Relaxed structures from a DFT study of interstitial Pt in Ga2O3 (R-3c)

They can include metastable forms and reference structures, such as a clean host or a free molecule. Learned potentials proposed many of the starting structures, and made any amorphous part.

A periodic cell (Ga32O48Pt, charge +1, atomic moments summing to 0.9 μB), relaxed in r2SCAN with forces of up to 0.28 eV/Å left:
81
Lattice="-4.9855 -8.6352 0 -9.971 0 0 -4.9855 -2.8784 -8.9624" pbc="T T T"
Ga -17.296 -10.086 -8.943
Ga -9.955 -8.651 -8.671
Ga -14.907 -8.647 -8.651
Ga -12.461 -4.376 -8.568
Ga -7.493 -4.334 -8.643
O -11.686 -8.791 -7.863
O -11.437 -5.792 -7.865
O -13.947 -10.089 -7.805
O -8.96 -10.066 -7.804
O -16.633 -8.77 -7.758
O -14.212 -7.08 -7.839
O -9.209 -7.076 -7.841
O -6.509 -5.767 -7.839
O -14.223 -4.489 -7.796
O -9.216 -4.447 -7.827
O -6.704 -2.761 -7.84
O -11.693 -2.794 -7.733
Ga -12.458 -7.222 -7.151
Ga -7.489 -7.181 -7.011
Ga -9.928 -2.886 -6.964
Ga -4.973 -2.897 -7.01
Ga -12.446 -10.083 -6.42
Ga -14.964 -5.766 -6.385
Ga -9.958 -5.743 -6.434
Ga -17.44 -10.064 -6.283
O -13.119 -5.793 -5.766
O -16.006 -7.207 -5.654
O -15.689 -10.193 -5.552
O -10.725 -10.211 -5.594
O -13.215 -8.487 -5.647
O -8.251 -8.505 -5.562
O -10.914 -7.229 -5.645
O -8.258 -5.888 -5.589
O -10.709 -4.18 -5.587
O -5.748 -4.201 -5.571
O -13.461 -2.864 -5.575
O -8.449 -2.862 -5.566
Ga -9.973 -8.657 -4.75
Ga -14.96 -8.591 -4.78
Ga -12.452 -4.268 -4.779
Ga -7.501 -4.327 -4.768
Ga -12.425 -7.084 -4.497
Ga -7.512 -7.206 -4.181
Ga -9.968 -2.854 -4.153
Ga -5.011 -2.878 -4.179
O -14.353 -6.958 -3.84
O -11.678 -5.588 -3.401
O -6.815 -5.627 -3.361
O -3.998 -4.279 -3.352
O -11.716 -2.977 -3.357
O -4.254 -1.308 -3.353
O -11.525 -8.726 -3.327
O -6.496 -8.626 -3.334
O -9.254 -7.34 -3.346
O -9.017 -4.303 -3.343
O -6.727 -3.052 -3.347
O -9.223 -1.265 -3.316
Ga -5.095 -5.668 -2.592
Ga -9.969 -5.759 -2.515
Ga -7.498 -1.57 -2.469
Ga -2.536 -1.437 -2.528
Pt -13.014 -7.429 -2.183
Ga -12.46 -4.261 -1.953
Ga -15.088 -8.737 -1.855
Ga -9.973 -8.666 -1.917
Ga -7.521 -4.356 -1.939
O -8.227 -8.782 -1.115
O -5.757 -7.072 -1.143
O -8.455 -5.781 -1.103
O -13.471 -5.638 -1.056
O -10.745 -4.476 -1.11
O -5.773 -4.464 -1.134
O -8.25 -2.838 -1.082
O -3.278 -2.738 -1.121
O -11.012 -1.516 -1.092
O -5.984 -1.457 -1.095
O -10.618 -7.094 -1.023
O -8.363 -0.396 -0.896
Ga -7.481 -7.221 -0.286
Ga -9.99 -2.912 -0.261
Ga -4.987 -2.904 -0.312

A periodic cell (Ga32O48Pt, charge +1, atomic moments summing to 0.9 μB), relaxed in r2SCAN with forces of up to 0.13 eV/Å left:
81
Lattice="-4.9855 -8.6352 0 -9.971 0 0 -4.9855 -2.8784 -8.9624" pbc="T T T"
Ga -14.977 -8.645 -8.654
Ga -12.434 -4.317 -8.698
Ga -7.484 -4.302 -8.651
Ga -9.986 -8.617 -8.509
O -14.173 -7.057 -7.896
O -6.505 -5.801 -7.911
O -14.187 -4.425 -7.947
O -6.761 -2.7 -7.871
O -13.999 -10.061 -7.828
O -8.958 -10.046 -7.793
O -16.694 -8.759 -7.812
O -11.733 -8.743 -7.809
O -9.224 -7.043 -7.804
O -11.481 -5.75 -7.85
O -9.215 -4.432 -7.82
O -11.728 -2.751 -7.825
Ga -4.985 -2.844 -7.105
Ga -12.463 -7.176 -7.001
Ga -7.489 -7.189 -7.006
Ga -9.999 -2.856 -7.023
Ga -14.893 -5.754 -6.692
Ga -17.467 -10.067 -6.383
Ga -12.487 -10.038 -6.442
Ga -10.007 -5.735 -6.424
O -5.872 -4.082 -5.973
O -15.751 -10.208 -5.579
O -10.751 -10.17 -5.602
O -13.255 -8.484 -5.588
O -8.286 -8.5 -5.579
O -15.959 -7.25 -5.645
O -10.988 -7.171 -5.596
O -13.215 -5.858 -5.645
O -8.286 -5.901 -5.577
O -10.745 -4.173 -5.585
O -13.494 -2.874 -5.59
O -8.532 -2.797 -5.618
Ga -7.657 -4.222 -4.878
Ga -10.039 -8.602 -4.772
Ga -12.484 -4.297 -4.772
Ga -14.97 -8.664 -4.748
Pt -5.659 -5.382 -4.381
Ga -12.481 -7.194 -4.174
Ga -10.028 -2.867 -4.168
Ga -4.986 -2.733 -4.18
Ga -7.606 -7.296 -4.136
O -6.497 -8.669 -3.365
O -11.511 -8.646 -3.361
O -11.755 -5.609 -3.356
O -8.99 -4.324 -3.377
O -6.729 -3.016 -3.391
O -14.162 -7.377 -3.276
O -9.318 -7.319 -3.35
O -4.002 -4.195 -3.333
O -11.728 -2.995 -3.34
O -9.23 -1.332 -3.346
O -4.229 -1.24 -3.347
O -6.882 -6.039 -2.857
Ga -10.009 -5.745 -2.526
Ga -7.483 -1.451 -2.543
Ga -2.512 -1.429 -2.514
Ga -4.908 -5.895 -2.193
Ga -14.945 -8.691 -1.923
Ga -9.995 -8.622 -1.931
Ga -7.483 -4.361 -1.933
Ga -12.462 -4.284 -1.934
O -8.216 -2.769 -1.16
O -13.201 -8.778 -1.111
O -8.243 -8.751 -1.131
O -10.756 -7.069 -1.109
O -8.524 -5.747 -1.055
O -10.735 -4.454 -1.147
O -5.742 -4.479 -1.065
O -3.261 -2.735 -1.105
O -10.974 -1.451 -1.125
O -5.959 -1.453 -1.126
O -13.395 -5.72 -1.034
O -5.644 -7.165 -0.928
Ga -9.962 -2.887 -0.408
Ga -12.452 -7.215 -0.258
Ga -7.493 -7.188 -0.31
Ga -4.982 -2.879 -0.286

A periodic cell (Ga32O48Pt), relaxed in r2SCAN with forces of up to 0.27 eV/Å left:
81
Lattice="-4.9855 -8.6352 0 -9.971 0 0 -4.9855 -2.8784 -8.9624" pbc="T T T"
Ga -14.947 -8.613 -8.671
Ga -9.961 -8.605 -8.706
Ga -7.497 -4.265 -8.689
Ga -12.697 -3.914 -8.524
O -8.982 -10.05 -7.859
O -13.977 -10.049 -7.852
O -16.697 -8.725 -7.864
O -9.227 -7.035 -7.89
O -6.539 -5.718 -7.867
O -9.235 -4.425 -7.886
O -11.693 -8.747 -7.83
O -14.303 -7.068 -7.762
O -14.367 -4.359 -7.828
O -6.755 -2.713 -7.845
O -11.658 -2.612 -7.83
O -11.508 -5.699 -7.261
Ga -7.495 -7.176 -7.071
Ga -9.944 -2.876 -7.002
Ga -5.045 -2.788 -6.991
Ga -12.518 -7.262 -6.829
Ga -12.472 -10.068 -6.453
Ga -17.437 -10.025 -6.418
Ga -9.921 -5.778 -6.36
Ga -14.986 -5.738 -6.409
O -13.416 -2.876 -5.653
O -15.7 -10.176 -5.615
O -10.736 -10.2 -5.607
O -13.212 -8.533 -5.58
O -8.242 -8.478 -5.634
O -15.946 -7.199 -5.613
O -8.19 -5.888 -5.645
O -5.74 -4.163 -5.607
O -10.671 -4.136 -5.559
O -8.443 -2.858 -5.625
O -10.915 -7.222 -5.475
O -13.306 -5.901 -5.484
Ga -7.468 -4.3 -4.859
Ga -9.954 -8.658 -4.766
Ga -14.957 -8.624 -4.787
Ga -12.43 -4.308 -4.81
Ga -7.46 -7.203 -4.227
Ga -9.93 -2.856 -4.172
Ga -4.955 -2.879 -4.197
Ga -12.425 -7.173 -4.119
O -8.965 -4.4 -3.491
O -11.471 -8.616 -3.369
O -6.481 -8.617 -3.382
O -14.174 -7.332 -3.35
O -9.166 -7.307 -3.357
O -6.656 -5.65 -3.44
O -11.68 -5.591 -3.359
O -3.951 -4.286 -3.394
O -11.662 -2.981 -3.363
O -6.703 -3.014 -3.41
O -9.188 -1.254 -3.408
O -4.166 -1.302 -3.446
Ga -4.912 -5.758 -2.59
Ga -2.466 -1.419 -2.568
Ga -9.955 -5.737 -2.548
Ga -7.427 -1.423 -2.546
Ga -7.433 -4.429 -2.161
Ga -14.954 -8.617 -1.97
Ga -9.903 -8.553 -1.988
Ga -12.434 -4.285 -1.986
O -8.553 -2.808 -1.552
O -5.589 -4.536 -1.253
O -5.858 -1.335 -1.295
O -8.435 -5.754 -1.154
O -13.391 -5.729 -1.167
O -3.206 -2.713 -1.164
O -13.208 -8.692 -1.121
O -8.199 -8.733 -1.143
O -5.723 -7.072 -1.121
O -10.695 -7.018 -1.14
O -10.73 -4.448 -1.119
O -10.964 -1.391 -1.138
Ga -4.934 -2.784 -0.425
Ga -7.451 -7.169 -0.309
Ga -12.418 -7.074 -0.333
Ga -10.066 -2.851 -0.31
Pt -7.277 -3.197 -0.044

A periodic cell (Ga32O48Pt, charge +3, atomic moments summing to 0.9 μB), relaxed in r2SCAN with forces of up to 0.13 eV/Å left:
81
Lattice="-4.9855 -8.6352 0 -9.971 0 0 -4.9855 -2.8784 -8.9624" pbc="T T T"
Ga -14.967 -8.636 -8.629
Ga -12.463 -4.285 -8.623
Ga -7.498 -4.286 -8.636
Ga -9.987 -8.576 -8.347
O -14.148 -7.043 -7.903
O -6.54 -5.784 -7.897
O -14.243 -4.352 -7.892
O -13.989 -10.062 -7.784
O -9.211 -4.427 -7.765
O -11.729 -2.724 -7.768
O -8.966 -10.03 -7.726
O -11.728 -8.802 -7.722
O -16.666 -8.724 -7.741
O -9.229 -7.001 -7.699
O -11.543 -5.675 -7.664
O -6.725 -2.776 -7.737
Ga -12.461 -7.203 -6.984
Ga -7.489 -7.175 -6.953
Ga -9.981 -2.862 -6.969
Ga -4.973 -2.829 -6.968
Ga -14.962 -5.722 -6.813
Ga -12.475 -10.082 -6.359
Ga -17.444 -10.067 -6.345
Ga -9.97 -5.737 -6.327
O -13.204 -8.484 -5.577
O -15.812 -7.123 -5.554
O -15.724 -10.225 -5.539
O -10.724 -10.241 -5.533
O -8.221 -8.484 -5.531
O -10.973 -7.19 -5.533
O -8.21 -5.895 -5.503
O -13.362 -5.789 -5.531
O -5.742 -4.359 -5.495
O -10.692 -4.171 -5.518
O -13.474 -2.885 -5.519
O -8.472 -2.855 -5.533
Ga -14.925 -8.713 -4.761
Ga -9.972 -8.642 -4.717
Ga -12.4 -4.273 -4.75
Ga -7.543 -4.277 -4.724
Ga -14.941 -5.814 -4.411
Ga -12.365 -7.254 -4.122
Ga -7.571 -7.249 -4.099
Ga -9.974 -2.88 -4.112
Ga -4.998 -2.786 -4.101
O -14.142 -7.367 -3.437
O -11.457 -8.679 -3.309
O -6.477 -8.608 -3.327
O -9.268 -7.319 -3.298
O -6.691 -5.703 -3.297
O -11.76 -5.61 -3.324
O -8.978 -4.32 -3.291
O -4.103 -4.307 -3.284
O -11.737 -3.006 -3.309
O -6.719 -3.044 -3.296
O -9.217 -1.314 -3.309
O -4.219 -1.268 -3.302
Ga -9.996 -5.756 -2.485
Ga -7.476 -1.435 -2.482
Ga -2.503 -1.408 -2.49
Pt -5.024 -5.707 -2.056
Ga -14.953 -8.652 -1.917
Ga -9.982 -8.618 -1.861
Ga -12.443 -4.265 -1.889
Ga -7.531 -4.272 -1.841
O -13.228 -8.703 -1.1
O -8.24 -8.75 -1.061
O -10.75 -7.042 -1.063
O -8.452 -5.765 -1.084
O -10.72 -4.453 -1.115
O -8.249 -2.679 -1.097
O -3.293 -2.738 -1.085
O -10.995 -1.42 -1.118
O -5.987 -1.406 -1.045
O -5.728 -7.165 -0.9
O -13.384 -5.641 -0.884
O -5.963 -4.308 -0.731
Ga -9.995 -2.855 -0.455
Ga -12.452 -7.199 -0.195
Ga -7.53 -7.194 -0.198
Ga -4.989 -2.787 -0.174

A periodic cell (Ga32O48Pt, charge +1, atomic moments summing to 0.9 μB), relaxed in r2SCAN with forces of up to 0.16 eV/Å left:
81
Lattice="-4.9855 -8.6352 0 -9.971 0 0 -4.9855 -2.8784 -8.9624" pbc="T T T"
Ga -9.898 -5.779 -8.955
Ga -14.978 -8.68 -8.624
Ga -7.465 -4.357 -8.647
Ga -12.466 -4.346 -8.645
Ga -9.963 -8.694 -8.544
O -8.95 -10.127 -7.859
O -13.992 -10.112 -7.823
O -16.704 -8.783 -7.821
O -11.736 -8.833 -7.776
O -14.194 -7.101 -7.829
O -6.487 -5.786 -7.799
O -14.199 -4.491 -7.845
O -9.175 -4.476 -7.751
O -11.703 -2.775 -7.833
O -6.74 -2.789 -7.837
O -9.199 -7.109 -7.702
O -11.479 -5.737 -7.743
Ga -4.991 -2.919 -7.139
Ga -12.46 -7.233 -6.999
Ga -7.443 -7.219 -6.952
Ga -9.983 -2.893 -6.993
Ga -17.431 -10.081 -6.429
Ga -12.47 -10.104 -6.377
Ga -14.945 -5.782 -6.403
Ga -9.956 -5.776 -6.271
O -10.621 -10.134 -5.759
O -13.39 -2.94 -5.651
O -15.733 -10.23 -5.578
O -13.225 -8.545 -5.557
O -8.212 -8.521 -5.576
O -15.925 -7.204 -5.559
O -10.968 -7.211 -5.557
O -13.222 -5.926 -5.583
O -5.737 -4.184 -5.622
O -8.516 -2.912 -5.631
O -8.207 -5.892 -5.526
O -10.731 -4.209 -5.539
Ga -14.976 -8.67 -4.757
Ga -9.954 -8.609 -4.761
Ga -7.478 -4.295 -4.751
Ga -12.457 -4.372 -4.748
Ga -4.904 -2.769 -4.491
Ga -12.48 -7.225 -4.172
Ga -10.005 -2.91 -4.163
Ga -7.478 -7.208 -4.142
O -6.878 -2.614 -3.831
O -4.002 -4.461 -3.354
O -4.189 -1.28 -3.407
O -11.478 -8.623 -3.322
O -6.52 -8.647 -3.326
O -14.196 -7.41 -3.338
O -9.223 -7.323 -3.338
O -11.725 -5.658 -3.343
O -6.726 -5.633 -3.289
O -8.986 -4.332 -3.31
O -11.747 -3.045 -3.329
O -9.315 -1.334 -3.338
Ga -7.602 -1.36 -2.554
Ga -4.983 -5.92 -2.497
Ga -10.021 -5.789 -2.517
Ga -2.505 -1.464 -2.511
Pt -5.656 -3.262 -2.3
Ga -15.018 -8.692 -1.916
Ga -9.977 -8.629 -1.938
Ga -12.476 -4.362 -1.912
Ga -7.649 -4.436 -1.805
O -13.262 -8.797 -1.109
O -8.259 -8.815 -1.099
O -10.759 -7.09 -1.106
O -5.761 -7.132 -1.085
O -8.525 -5.864 -1.067
O -13.484 -5.786 -1.095
O -10.734 -4.489 -1.1
O -8.28 -2.758 -1.112
O -10.981 -1.488 -1.089
O -3.236 -2.806 -1.039
O -5.978 -1.403 -1.033
O -5.858 -4.591 -0.729
Ga -12.472 -7.23 -0.303
Ga -9.999 -2.922 -0.264
Ga -7.495 -7.258 -0.243

A periodic cell (Ga32O48Pt, charge +1, atomic moments summing to 0.9 μB), relaxed in r2SCAN with forces of up to 0.14 eV/Å left:
81
Lattice="-4.9855 -8.6352 0 -9.971 0 0 -4.9855 -2.8784 -8.9624" pbc="T T T"
Ga -14.958 -8.632 -8.655
Ga -12.419 -4.304 -8.701
Ga -7.469 -4.29 -8.656
Ga -9.967 -8.601 -8.504
O -14.157 -7.042 -7.899
O -6.485 -5.778 -7.9
O -11.462 -5.738 -7.856
O -14.174 -4.41 -7.946
O -6.743 -2.692 -7.873
O -13.982 -10.05 -7.829
O -8.938 -10.029 -7.8
O -16.675 -8.741 -7.814
O -11.716 -8.732 -7.816
O -9.202 -7.027 -7.805
O -9.199 -4.42 -7.827
O -11.708 -2.737 -7.831
Ga -4.966 -2.827 -7.112
Ga -12.443 -7.165 -7.006
Ga -7.468 -7.171 -7.003
Ga -9.98 -2.847 -7.024
Ga -14.873 -5.736 -6.692
Ga -17.442 -10.045 -6.39
Ga -12.473 -10.028 -6.445
Ga -9.984 -5.721 -6.426
O -5.841 -4.042 -5.938
O -13.19 -5.843 -5.652
O -15.727 -10.196 -5.585
O -10.732 -10.146 -5.615
O -13.234 -8.469 -5.593
O -8.264 -8.481 -5.581
O -15.938 -7.239 -5.642
O -10.966 -7.156 -5.601
O -8.256 -5.881 -5.576
O -10.724 -4.16 -5.59
O -13.466 -2.852 -5.605
O -8.508 -2.791 -5.62
Ga -7.611 -4.209 -4.876
Ga -10.019 -8.589 -4.776
Ga -12.464 -4.278 -4.781
Ga -14.947 -8.657 -4.748
Pt -5.598 -5.404 -4.369
Ga -12.459 -7.18 -4.178
Ga -10.001 -2.862 -4.174
Ga -4.972 -2.72 -4.209
Ga -7.589 -7.282 -4.134
O -6.479 -8.658 -3.367
O -11.494 -8.638 -3.367
O -9.304 -7.308 -3.353
O -11.737 -5.596 -3.36
O -8.97 -4.315 -3.38
O -3.988 -4.173 -3.358
O -6.709 -3.012 -3.402
O -4.215 -1.231 -3.357
O -14.136 -7.378 -3.274
O -11.707 -2.984 -3.347
O -9.211 -1.326 -3.348
O -6.884 -6.024 -2.859
Ga -9.99 -5.732 -2.527
Ga -7.463 -1.445 -2.549
Ga -2.499 -1.42 -2.522
Ga -4.899 -5.9 -2.181
Ga -14.928 -8.69 -1.926
Ga -9.981 -8.611 -1.938
Ga -7.468 -4.353 -1.938
Ga -12.447 -4.276 -1.947
O -8.199 -2.759 -1.163
O -13.184 -8.77 -1.111
O -8.228 -8.742 -1.136
O -10.739 -7.057 -1.113
O -8.51 -5.735 -1.051
O -5.724 -4.472 -1.067
O -10.722 -4.442 -1.149
O -3.244 -2.727 -1.112
O -10.959 -1.444 -1.128
O -5.943 -1.444 -1.134
O -13.377 -5.709 -1.041
O -5.63 -7.163 -0.93
Ga -9.946 -2.879 -0.412
Ga -12.433 -7.205 -0.262
Ga -7.478 -7.179 -0.313
Ga -4.965 -2.867 -0.292

A periodic cell (Ga32O48Pt, charge +3, atomic moments summing to 0.9 μB), relaxed in r2SCAN with forces of up to 0.21 eV/Å left:
81
Lattice="-4.9855 -8.6352 0 -9.971 0 0 -4.9855 -2.8784 -8.9624" pbc="T T T"
Ga -14.962 -8.649 -8.592
Ga -9.962 -8.645 -8.612
Ga -12.45 -4.308 -8.622
O -13.942 -10.095 -7.769
O -8.966 -10.057 -7.805
O -16.678 -8.807 -7.783
O -11.705 -8.794 -7.796
O -14.201 -7.055 -7.799
O -9.213 -7.04 -7.785
O -11.438 -5.745 -7.797
O -6.64 -5.688 -7.795
O -14.196 -4.476 -7.841
O -9.053 -4.365 -7.762
O -6.707 -2.898 -7.822
O -11.723 -2.751 -7.798
Ga -7.475 -7.278 -7.016
Ga -12.443 -7.199 -6.981
Ga -4.888 -2.872 -7.027
Ga -10.026 -2.846 -6.991
Ga -7.407 -4.307 -6.678
Ga -17.436 -10.075 -6.379
Ga -12.446 -9.974 -6.365
Ga -14.843 -5.82 -6.39
Ga -10.044 -5.794 -6.366
O -5.661 -4.223 -5.704
O -15.688 -10.218 -5.559
O -10.723 -10.242 -5.591
O -13.236 -8.469 -5.565
O -8.237 -8.486 -5.574
O -15.964 -7.163 -5.591
O -10.966 -7.23 -5.566
O -13.154 -5.895 -5.573
O -8.277 -5.81 -5.55
O -10.679 -4.175 -5.563
O -13.425 -2.881 -5.575
O -8.361 -2.873 -5.563
Ga -14.956 -8.617 -4.753
Ga -9.99 -8.647 -4.752
Ga -12.449 -4.329 -4.747
Pt -7.524 -4.314 -4.319
Ga -7.499 -7.244 -4.153
Ga -4.952 -2.879 -4.181
Ga -12.471 -7.198 -4.125
Ga -10.023 -2.856 -4.107
O -6.474 -8.642 -3.379
O -4.047 -4.347 -3.365
O -11.761 -3.032 -3.362
O -9.191 -1.312 -3.351
O -4.254 -1.284 -3.381
O -11.486 -8.64 -3.324
O -14.217 -7.324 -3.327
O -9.233 -7.295 -3.347
O -11.732 -5.627 -3.309
O -6.613 -2.974 -3.165
O -6.775 -5.741 -3.15
O -9.207 -4.197 -3
Ga -2.512 -1.432 -2.719
Ga -4.958 -5.771 -2.461
Ga -7.49 -1.401 -2.464
Ga -10.037 -5.799 -2.438
Ga -14.946 -8.63 -1.933
Ga -9.994 -8.633 -1.936
Ga -12.475 -4.336 -1.923
Ga -7.517 -4.336 -1.65
O -8.215 -8.722 -1.199
O -3.336 -2.763 -1.194
O -10.926 -1.501 -1.204
O -13.222 -8.767 -1.087
O -10.73 -7.08 -1.067
O -13.459 -5.754 -1.07
O -5.749 -7.114 -1.046
O -8.507 -5.779 -1.001
O -5.749 -4.492 -1.029
O -10.811 -4.44 -0.968
O -8.196 -2.717 -1.026
O -5.927 -1.423 -1.038
Ga -12.471 -7.201 -0.271
Ga -7.489 -7.203 -0.256
Ga -9.945 -2.883 -0.288
Ga -5.007 -2.912 -0.27
Ga -2.505 -1.458 -0.115

A periodic cell (Ga76O114Pt, charge +4), relaxed in r2SCAN:
191
Lattice="7.4783 10.0743 4.4812 12.4638 -1.4392 -4.4812 -4.9855 11.5135 -4.4812" pbc="T T T"
O 8.246 8.491 -7.818
O 5.755 10.22 -7.84
O 8.482 11.471 -7.835
Ga 7.483 10.056 -6.991
Ga 7.459 7.207 -6.417
Ga 4.989 11.492 -6.416
Ga 9.982 11.499 -6.416
O 9.249 4.482 -5.603
O 11.618 5.738 -5.581
O 6.508 5.76 -5.595
O 4.229 7.058 -5.574
O 9.248 7.057 -5.603
O 1.725 8.732 -5.573
O 6.725 8.761 -5.584
O 11.698 8.788 -5.59
O 3.998 10.063 -5.604
O 8.991 10.072 -5.587
O 1.727 11.37 -5.599
O 6.725 11.372 -5.605
O 11.718 11.389 -5.601
O 4.227 13.066 -5.599
O 9.235 13.077 -5.602
O 6.478 14.361 -5.554
O 11.499 14.4 -5.597
O 9.25 15.701 -5.553
Ga 7.462 4.312 -4.771
Ga 4.989 8.635 -4.769
Ga -0.021 8.697 -4.811
Ga 9.971 8.656 -4.753
Ga 2.483 12.944 -4.78
Ga 7.499 12.907 -4.778
Ga 12.478 12.95 -4.778
Ga 10.003 17.31 -4.776
Pt 12.465 4.318 -4.357
Ga 12.474 1.328 -4.155
Ga 4.995 5.76 -4.182
Ga 9.872 5.806 -4.154
Ga -2.499 10.081 -4.181
Ga 2.503 10.087 -4.206
Ga 7.48 10.06 -4.171
Ga 12.464 10.081 -4.183
Ga 4.963 14.357 -4.158
Ga 10.013 14.393 -4.158
Ga 12.475 18.721 -4.173
O 8.466 0.007 -3.352
O 10.737 1.339 -3.377
O 8.233 3.013 -3.376
O 5.953 4.313 -3.359
O 8.187 5.629 -3.354
O 10.747 7.304 -3.374
O 8.464 8.617 -3.356
O 13.449 8.632 -3.373
O 3.486 8.664 -3.362
O 0.762 9.91 -3.357
O -1.727 11.635 -3.358
O 3.245 11.643 -3.366
O 8.242 11.635 -3.353
O 13.223 11.645 -3.368
O 0.98 12.948 -3.368
O 5.968 12.926 -3.359
O 8.244 14.243 -3.4
O -1.742 14.259 -3.374
O 13.224 14.261 -3.365
O 5.718 15.964 -3.399
O 10.75 15.977 -3.357
O 15.684 15.96 -3.363
O 8.473 17.29 -3.398
O 13.446 17.282 -3.351
O 10.731 18.59 -3.352
O 3.213 5.596 -3.335
O 0.783 7.162 -3.337
O 5.72 7.324 -3.335
O -1.467 8.619 -3.334
O 5.749 9.938 -3.35
O 10.73 9.935 -3.35
O 10.959 12.951 -3.349
O 3.243 14.257 -3.349
O 13.184 2.9 -3.207
O 10.878 4.403 -3.206
O 13.33 5.649 -3.205
Ga 7.477 15.833 -2.766
Ga 2.588 7.239 -2.569
Ga -2.577 7.255 -2.568
Ga 9.924 2.836 -2.489
Ga 5.005 2.864 -2.541
Ga 15.017 2.86 -2.487
Ga 7.455 7.2 -2.51
Ga 12.448 7.259 -2.485
Ga 0.001 11.535 -2.539
Ga 4.977 11.499 -2.537
Ga 9.983 11.51 -2.538
Ga 14.937 11.504 -2.539
Ga 2.483 15.824 -2.537
Ga 12.482 15.832 -2.536
Ga 9.969 20.161 -2.539
Ga 0.003 5.758 -2.265
Ga 4.98 0.012 -1.955
Ga 2.483 12.941 -1.958
Ga 7.476 12.917 -1.97
Ga 12.477 12.951 -1.956
Ga 4.955 17.295 -1.967
Ga 10.004 17.288 -1.965
Ga 2.574 4.235 -1.928
Ga 7.458 4.316 -1.937
Ga 5.003 8.649 -1.93
Ga 9.949 8.645 -1.93
Ga 0.033 8.746 -1.926
Ga 14.963 8.651 -1.935
Ga 17.34 12.926 -1.928
Ga 0.019 17.285 -1.932
Ga 12.462 4.318 -1.606
O 6.653 14.508 -1.222
O 9.036 15.78 -1.221
O 6.744 17.209 -1.221
O 4.22 1.582 -1.135
O 1.467 2.889 -1.123
O 6.497 2.868 -1.121
O 4.255 4.183 -1.11
O 9.198 4.175 -1.122
O -0.805 4.315 -1.102
O 1.653 5.778 -1.101
O 6.719 5.887 -1.106
O 11.689 5.919 -1.071
O 16.703 5.896 -1.124
O 3.98 7.173 -1.121
O 8.977 7.2 -1.122
O 13.972 7.215 -1.12
O 1.751 8.459 -1.12
O 6.716 8.505 -1.103
O 11.694 8.516 -1.114
O 16.696 8.509 -1.107
O 4.226 10.195 -1.112
O 9.207 10.217 -1.122
O 14.192 10.209 -1.119
O 1.505 11.498 -1.135
O 6.49 11.52 -1.095
O 11.476 11.529 -1.116
O 16.454 11.494 -1.111
O 4.212 12.794 -1.115
O 14.216 12.824 -1.135
O 9.191 12.851 -1.094
O 1.755 14.521 -1.117
O 11.742 14.522 -1.115
O 4.04 15.842 -1.093
O 1.751 17.143 -1.122
O 4.236 18.845 -1.093
O 6.479 20.179 -1.113
Ga 2.506 1.426 -0.29
Ga 5.003 5.743 -0.274
Ga 9.919 5.763 -0.296
Ga 2.495 10.091 -0.288
Ga 7.474 10.073 -0.291
Ga 12.461 10.088 -0.296
Ga 17.432 10.065 -0.276
Ga 4.943 14.346 -0.334
Ga 10.033 14.381 -0.334
Ga 2.491 18.718 -0.289
Ga 7.475 15.832 -0.168
Ga 4.989 2.872 0.299
Ga 7.465 7.201 0.311
Ga 12.443 7.232 0.325
Ga 2.584 7.258 0.331
Ga 4.982 11.509 0.299
Ga 9.976 11.501 0.277
Ga 14.95 11.51 0.298
Ga 2.479 15.837 0.278
O 5.731 4.448 1.131
O 3.444 5.749 1.106
O 8.448 5.756 1.13
O 5.723 7.07 1.124
O 10.701 7.081 1.124
O 3.275 8.805 1.128
O 8.223 8.763 1.129
O 13.218 8.773 1.133
O 5.975 10.096 1.143
O 10.951 10.079 1.117
O 3.251 11.397 1.123
O 8.252 11.361 1.117
O 13.217 11.384 1.113
O 5.735 13.132 1.145
O 10.695 13.097 1.122
O 3.503 14.415 1.124
O 8.304 14.453 1.142
O 5.874 15.808 1.145
Ga 9.958 8.652 1.945
Ga 7.471 12.853 1.91
Ga 5.002 8.652 1.967
Ga 7.481 10.055 2.544
O 6.5 8.643 3.376
O 9.207 9.953 3.367
O 6.715 11.678 3.357
